First-principles data

## ZrCuGa [#187]
r2SCAN meta-GGA results
cell volume per atom: 16.5 Å³ per atom

## Ti4CP2 [#55]
r2SCAN meta-GGA results
cell volume per atom: 14.3 Å³ per atom

## Zr2Co12Si7 [#174]
r2SCAN meta-GGA results
cell volume per atom: 11.9 Å³ per atom

## NaNb3O8 [#59]
r2SCAN meta-GGA results
cell volume per atom: 14.2 Å³ per atom
measured: volume 14.05 Å³/atom (diffraction)

## Y3NiRh2In3 [#189]
r2SCAN meta-GGA results
cell volume per atom: 20.6 Å³ per atom

## LaNiNb2N4 [#63]
r2SCAN meta-GGA results
cell volume per atom: 11.7 Å³ per atom

## Ti4CoIr3 [I4/mmm]
r2SCAN meta-GGA results
cell volume per atom: 14.6 Å³ per atom

## LaCu2PuO2Te2 [#99]
r2SCAN meta-GGA results
cell volume per atom: 20.0 Å³ per atom

## ZrMn3B2 [P6/mmm]
r2SCAN meta-GGA results
cell volume per atom: 11.4 Å³ per atom

## Sc3PdCu2In3 [P-62m]
r2SCAN meta-GGA results
cell volume per atom: 18.8 Å³ per atom

## Hg2Cr2O8·H2O [#15]
r²SCAN+rVV10 results
cell volume per atom: 12.6 Å³ per atom
measured: volume 13.02 Å³/atom (diffraction)

## HfNiPtGa [#216]
r2SCAN meta-GGA results
cell volume per atom: 15.2 Å³ per atom

## Rb2CeSnTe4 [#10]
r²SCAN+rVV10 results
cell volume per atom: 38.2 Å³ per atom

## MgGa6Sn [Amm2]
r2SCAN meta-GGA results
cell volume per atom: 19.4 Å³ per atom

## Zn2GaO2N [Cmc21]
r2SCAN meta-GGA results
cell volume per atom: 11.7 Å³ per atom

## Y6Ru5Au [#71]
r2SCAN meta-GGA results
cell volume per atom: 20.1 Å³ per atom

## La2Rh4Ga3Ge [#115]
r2SCAN meta-GGA results
cell volume per atom: 18.8 Å³ per atom

## MoMn [R-3m]
r2SCAN meta-GGA results
cell volume per atom: 14.0 Å³ per atom

## CrMn22C6 [#225]
r2SCAN meta-GGA results
cell volume per atom: 10.5 Å³ per atom

## MgCuIn2 [#99]
r2SCAN meta-GGA results
cell volume per atom: 20.3 Å³ per atom

## Sc5ZrIn2 [#55]
r2SCAN meta-GGA results
cell volume per atom: 23.1 Å³ per atom

## 36H-SiC [P3m1]
r2SCAN meta-GGA results
cell volume per atom: 10.3 Å³ per atom
measured: volume 10.33 Å³/atom (diffraction)

## MoNi2Pt6 [#12]
r2SCAN meta-GGA results
cell volume per atom: 14.2 Å³ per atom

## MgCdBr4 [#12]
r²SCAN+rVV10 results
cell volume per atom: 27.7 Å³ per atom

## Co3Ir [#25]
r2SCAN meta-GGA results
cell volume per atom: 11.8 Å³ per atom

## Ca2InTaO6 [#12]
r2SCAN meta-GGA results
cell volume per atom: 12.7 Å³ per atom

## CuAg8Zn2 [#12]
r2SCAN meta-GGA results
cell volume per atom: 16.2 Å³ per atom

## SrTi2F11 [#2]
r2SCAN meta-GGA results
cell volume per atom: 14.5 Å³ per atom

## Sr5Mg24 [#217]
r2SCAN meta-GGA results
cell volume per atom: 27.3 Å³ per atom

## BiGa2AlS6 [#15]
r2SCAN meta-GGA results
cell volume per atom: 23.4 Å³ per atom

## HfZr2Ni3PdAs4 [Pm]
r2SCAN meta-GGA results
cell volume per atom: 16.5 Å³ per atom

## La4CuTe3 [#65]
r²SCAN+rVV10 results
cell volume per atom: 32.5 Å³ per atom